{"compound": "Si3H", "space_group": "P-3m1, no. 164", "method": "rev-vdW-DF2", "lattice constant a [Å]": 3.857, "lattice constant c [Å]": 11.28, "density [g/cm³]": 1.948, "mean distance to the nearest neighbour [Å]": 1.934, "mean spacing of the layers [Å]": 11.28}
{"compound": "ScHF2", "space_group": "P4/mmm, no. 123", "system": "O substitutional on F, O doping level: 25%", "method": "GGA-PBEsol", "lattice constant a [Å]": 3.965, "mean distance from the doped site to its 2 nearest neighbours [Å]": 1.505, "change in volume per atom [%]": -4.563}
{"compound": "Ni5Al3", "space_group": "Cmmm", "system": "under -2% of biaxial strain in the (001) plane ({110} on the underlying tetragonal axes)", "method": "GGA-PBEsol", "lattice constant a [Å]": 6.449, "lattice constant b [Å]": 7.241, "lattice constant c [Å]": 3.794}
{"compound": "Ni3Sn-type Ti3In", "system": "Mg substitutional on In, 1 out of 6", "method": "GGA-PBEsol", "lattice constant a [Å]": 5.836, "lattice constant c [Å]": 4.731, "mean distance from the doped site to its 12 nearest neighbours [Å]": 2.917, "change in volume per atom [%]": 0.055}
{"compound": "NbW3B4", "space_group": "Amm2, no. 38", "system": "N substitutional on B (site 3 of 3), 1 out of 12", "method": "GGA-PBE", "lattice constant a [Å]": 6.174, "lattice constant b [Å]": 3.167, "lattice constant c [Å]": 8.842, "mean distance from the doped site to its 2 nearest neighbours [Å]": 2.026, "change in volume per atom [%]": 1.105}
{"compound": "MgFeClI2Br", "system": "ultrathin sheet", "method": "r²SCAN", "lattice constant a [Å]": 3.887, "lattice constant b [Å]": 6.786, "mean distance to the nearest neighbour [Å]": 2.654, "height between the outermost atoms [Å]": 3.477, "mean distance from Br to its 3 nearest neighbours [Å]": 2.676, "mean distance from I to its 3 nearest neighbours [Å]": 2.847}
{"compound": "delafossite PtCoO2", "system": "Cu substitutional on Co, Cu doping level: 25%", "method": "GGA-PBE", "lattice constant a [Å]": 2.873, "lattice constant c [Å]": 18.01, "mean distance from the doped site to its 6 nearest neighbours [Å]": 1.998, "change in volume per atom [%]": 1.879}
{"compound": "BeZnSe2", "space_group": "I-42d, no. 122", "method": "GGA-PBE", "lattice constant a [Å]": 5.479, "lattice constant c [Å]": 10.79, "density [g/cm³]": 4.766, "mean distance to the nearest neighbour [Å]": 2.311, "shortest distance between two atoms [Å]": 2.257}
{"compound": "ordered Ga0.25Sc0.75N", "space_group": "Pmm2, no. 25", "method": "GGA-PBE", "lattice constant a [Å]": 3.623, "lattice constant b [Å]": 4.514, "lattice constant c [Å]": 6.364}
{"compound": "CuC2N2S2", "space_group": "P-1, no. 2", "method": "PBE+D3(BJ)", "lattice constant a [Å]": 3.815, "lattice constant b [Å]": 5.531, "lattice constant c [Å]": 5.986, "expt.": "a = 3.916, b = 5.656, c = 6.068 Å (triclinic chain structure, 295 K, synchrotron powder XRD, on the paper's own axes)"}
{"compound": "Al3InAs4", "space_group": "P-43m", "system": "Sn substituting for As, 1 in 16", "method": "GGA-PBE", "lattice constant a [Å]": 5.872, "mean distance from the doped site to its 4 nearest neighbours [Å]": 2.664, "change in volume per atom [%]": 1.756}
{"compound": "ordered Ta0.375Nb0.625N", "space_group": "P3m1, no. 156", "system": "C substitutional on N (site 7 of 8), C doping level: 4.17%", "method": "GGA-PBEsol", "lattice constant a [Å]": 2.935, "lattice constant c [Å]": 22.89, "mean distance from the doped site to its 6 nearest neighbours [Å]": 2.216, "change in volume per atom [%]": 0.179}